Simulation summary

Q: What does DFT-r2SCAN give for ZrTiAs in I4/mmm, #139?
A: The softest optical mode frequency at q = 0 (negative if unstable) is 116.5 cm^-1.

When Mg3NSb (Pm-3m) is measured, the smallest direct gap is 1.3 eV (film, 295 K, optical absorption onset).
Task: estimate the DFT (LDA) result for cubic antiperovskite Mg3NSb ((001) biaxial strain, ε = -0.8%).
Answer: computed band gap 0.75 eV